Computed values

[r2SCAN+rVV10] trigonal EuMg2Sb2 (space group P-3m1): atomic volume = 29.1 A^3/atom; vs expt.: volume 29.49 Å³/atom (diffraction)